DFT results

formula, space group, case, theory, remark, result, measured
HBr phase III, Cmc2₁, under biaxial strain of -1.2% in the (001) plane, MACE-MPA-0+D3(BJ) (machine-learned potential), doubtful: it relaxed to a cell whose proportions differ from the given one's by over 8%, strain energy per atom 0.119 meV/atom; avg. in-plane stress (+ = tension) -0.068 GPa, -
Au₆Si, P4/mmm, -, PET-OMat-S (machine-learned potential), -, bulk modulus B 124 GPa, -
NbTi₂Si₂C₅, P3m1, -, PBEsol+DMFT, -, calculated E_gap 0.0 eV, -
NiSiP2, P-4m2, -, GAM, -, elastic stiffness c13 88.76 GPa; elastic stiffness c33 194.9 GPa; elastic stiffness c44 63.69 GPa; ν_VRH 0.297; aggregate compressional wave velocity V_P 6.965 km/s; polycrystalline shear wave velocity 3.744 km/s, -
FeCo₂Al₄, I4/mmm, -, DFT-PBEsol, -, magnetic moment per atom 0.0 μB per atom, -
Mg₂Ni₂Si₃, C2/m, under uniaxial strain of +2% in the [100] direction, DFT-r2SCAN, -, mean atomic volume 14 Å3/atom, -
In₃As₂Sb, Immm, -, DFT-PBEsol, -, mean atomic volume 24 Å3/atom, -
CuC2N3, Cmcm, -, HSE06+D3, -, effective mass of electrons 0.45 m_0, -
Cd₄MnS₄Se, I-4, ferromagnetic (110) planes stacked antiferromagnetically, DFT-r2SCAN, -, mean atomic volume 25 Å3/atom, -
La2NBi, P4/nmm, -, rev-vdW-DF2, -, mean atomic volume 28 Å3/atom, -
MgMnF6, P312, -, DFT-PBEsol, -, elastic stiffness c44 53.10 GPa; maximum spin magnetic moment on a single atom 2.679 μ_B; MCA energy (positive for easy-axis anisotropy) -0.009 meV/atom; magnetocrystalline anisotropy constant K (K > 0 for an easy axis) -0.131 MJ/m³; ν_VRH 0.246; aggregate compressional wave velocity V_P 5.696 km/s, -
Ni₂PdSn₂, P3m1, -, DFT (LDA), -, "near-Fermi-level density of states (DOS, window half-width ≈ 0.2 eV) 0.459 states/eV per atom", -
Ni₃Pt₅Si₄, I-42m, "I-42m configuration, 42% heteroatomic pairs", LAK, -, "near-Fermi-level density of states (DOS, window half-width ≈ 0.4 eV) 0.389 states/eV per atom", -
Gd₂MnIr₄As₃, P-4m2, -, DFT-PBEsol, -, magnetic moment per atom 1.6 μB per atom, -
Pt4CuZn3, I4/mmm, "+3% biaxial strain in the (110) plane, other dimensions held", SOGGA, -, "near-Fermi-level density of states (DOS, window half-width ≈ 0.2 eV) 0.299 states/eV per atom", -
ordered Sn₂.₅Ge₁.₅C, R3m, -, DFT-PBEsol, -, E_form 0.6 eV/atom, -
Hf₄Ru₃Zn, P4/mmm, under 4 GPa, DFT-r2SCAN, -, lattice constant a 3.215 Å; lattice parameter c 12.93 Å; crystallographic density D_x 13.45 g/cc; nearest-neighbor distance averaged over all atoms 2.780 Å; shortest Ru nearest-neighbour distance 2.771 Å; distance from ruthenium to the furthest atom in its first coordination sphere 2.792 Å, -
CsHgInCl₆, P312, -, DFT-r2SCAN, -, effective mass of electrons 0.79 m_0, -
RbAgCu2H4, F-43m, -, PET-OMat-S (machine-learned potential), -, wavenumber of the lowest-lying optical phonon at the Brillouin zone centre (negative if imaginary) -190.7 cm⁻¹, -
ordered W₀.₅Mo₀.₅O₃, R3m, -, DFT-HSE06, -, lattice constant a 5.389 Å; lattice parameter c 13.35 Å; crystallographic density D_x 5.576 g/cc; nearest-neighbor distance averaged over all atoms 1.763 Å, -
Cu₂MnHfS₄, Fmm2, -, AM05, -, effective mass of electrons 0.91 m_0, -
full-Heusler MnCo₂Si, -, -, DFT-PBEsol, -, "near-Fermi-level density of states (DOS, window half-width ≈ 0.2 eV) 0.302 states/eV per atom; average electron speed at the Fermi level 5.164 10⁵ m/s; spin polarisation near the Fermi level 97.52 %; maximum spin magnetic moment on a single atom 2.935 μ_B", "ordered moment 3.6 μB (L21, for Mn)"
CrMnF6, R-3, -, vdW-DF-cx, -, "near-Fermi-level density of states (DOS, window half-width ≈ 0.2 eV) 0.511 states/eV per atom; spin polarisation near the Fermi level 85.32 %; maximum spin magnetic moment on a single atom 3.502 μ_B", -
BaMoPO6, P312, -, DFT-PBEsol, -, E_form -2.4 eV/atom, -
C₆H₁₀N₂O₄, Ibam, under 4.5 GPa, HSE06+D3(BJ), -, mean atomic volume 7 Å3/atom, "C6H10N2O4 (Ibam) at ambient pressure: volume 8.17 Å³/atom (293 K, diffraction)"
C8H6N2S6, P21/c, at 1 GPa, rVV10, -, wavenumber of the lowest-lying optical phonon at the Brillouin zone centre (negative if imaginary) 30.33 cm⁻¹, -
MnAl2Sn, P63/mmc, -, RPA@r2SCAN, doubtful: it includes the strain energy of another functional's geometry, E_form 0.0 eV/atom, -
Mg₂Sn₂P₃Sb, C2, -, MACE-MPA-0 (machine-learned potential), -, bulk modulus B 59 GPa, -
Nb2PbC, P63/mmc, -, DFT-PBEsol, -, "near-Fermi-level density of states (DOS, window half-width ≈ 0.2 eV) 0.417 states/eV per atom", -
CuCdZn₂O₄, P3m1, -, DFT-PBEsol, -, "near-Fermi-level density of states (DOS, window half-width ≈ 0.2 eV) 0.520 states/eV per atom; spin polarisation near the Fermi level -24.84 %; maximum spin magnetic moment on a single atom 0.151 μ_B", -
VCrPt₆, P4/mmm, "biaxially strained by +1.5% in the (001) plane, cell otherwise fixed", MACE-MPA-0 (machine-learned potential), -, strain energy per atom 11.12 meV/atom; avg. in-plane stress (+ = tension) 7.520 GPa, -
Rb₂KAg₃Sb₂, R-3m, -, B3LYP, -, calculated E_gap 2.3 eV, -